SnGe in #156, neutral tin vacancy (next to 4 Sn), supercell of 32 atoms by MS2 → DOS within ~0.4 eV of EF 0.262 states/eV per atom
CoNi3Al4 in #229, silicon at the aluminum position, 1 out of 16 by GGA-PBEsol → DOS within ~0.4 eV of EF 0.539 states/eV per atom, spin polarization near the Fermi level -8.86 %, maximum local spin moment 0.415 Bohr magnetons
SrPbGe2O6 in #123, neutral oxygen interstitial, supercell of 30 atoms by vdW-DF-cx (remark: doubtful: the average over energy may be far from the value at the Fermi level itself, and can even change the other way) → DOS within ~0.4 eV of EF 0.011 states/eV per atom
AgAuNi4Sn4 in Pm, As substituting for Sn (site 2 of 4), 12.5% As by PW91 → DOS within ~0.4 eV of EF 0.377 states/eV per atom
antifluorite Be2B, nickel at the beryllium position, 1 out of 32 by GGA-PBEsol → DOS within ~0.4 eV of EF 0.239 states/eV per atom
LiCa in #123 by GGA-PBEsol → DOS within ~0.4 eV of EF 0.915 states/eV per atom, isotropically averaged Drude plasma energy 5.367 eV, intraband plasma energy for polarisation parallel to the basal plane 5.361 eV, c-axis unscreened plasma energy 5.378 eV, orientation-averaged ρλ product 11.11 10⁻¹⁶ Ω m², ab-plane ρ × λ 11.15 10⁻¹⁶ Ω m²
Ti7Nb3Si6 in #189, scandium at the titanium position (15-fold site), 1 out of 14 by GGA-PBEsol → DOS within ~0.4 eV of EF 0.790 states/eV per atom
ZrTi2N3 in #12 by GGA-PBE → DOS within ~0.4 eV of EF 0.433 states/eV per atom
L10 PtZn in #123, palladium at the platinum position, doped with 25% palladium by GGA-PBE → DOS within ~0.4 eV of EF 0.215 states/eV per atom
BaFe2Se3 in #62 by GGA-PBE (remark: not the ground state) → DOS within ~0.4 eV of EF 0.624 states/eV per atom, spin polarization near the Fermi level -2.21 %, maximum local spin moment 2.792 Bohr magnetons [measured: ordered moment 2.8 μB (orthorhombic Pnma, powder, for Fe, neutron scattering)]
rock-salt YSe in Fm-3m by WC (remark: doubtful) → DOS within ~0.4 eV of EF 0.434 states/eV per atom
TaWSi4 in C2/m, neutral Ta vacancy, 36-atom cell by r²SCAN → DOS within ~0.4 eV of EF 0.273 states/eV per atom